Computed values

Crystal; Symmetry; Theory; Remark; Result; measured
fluorite CdF2; Fm-3m; DFT-r2SCAN; -; cell length a 5.388 Å; a = 5.39 Å (cF12)
δ-Er2S3; P21/m; r2SCANh; -; "cell length a 10.068 Å; lattice constant b 3.973 Å; unit-cell edge length c 17.470 Å; angle between the a and c axes 98.64 deg"; -
hübnerite (MnWO4); -; BEEF-vdW; -; "cell length a 4.842 Å; lattice constant b 5.871 Å; unit-cell edge length c 5.038 Å; angle between the a and c axes 90.94 deg"; a = 4.83, b = 5.76, c = 4.994 Å (X-ray diffraction, on the paper's own axes)
SbF3; Ama2; r2SCAN+D4; -; "cell length a 7.206 Å; lattice constant b 7.352 Å; unit-cell edge length c 4.814 Å"; a = 7.26, b = 7.46, c = 4.95 Å (single crystal, single-crystal diffraction, on the paper's own axes)
Ca3Fe2Si3O12; Ia-3d; r2SCAN+U; -; cell length a 12.071 Å; a = 12.048 Å (garnet, 298 K, X-ray diffraction)
SbSeI; Pnma; r2SCAN0; -; "cell length a 9.057 Å; lattice constant b 4.154 Å; unit-cell edge length c 10.705 Å"; a = 8.708, b = 4.131, c = 10.422 Å (on the paper's own axes)
C15 HoPt2; -; SCAN; -; cell length a 7.539 Å; a = 7.586 Å (diffraction)
SiB6; Pm-3m; HSE06+D3; D3 may have made this false; cell length a 4.083 Å; a = 4.13 Å (diffraction)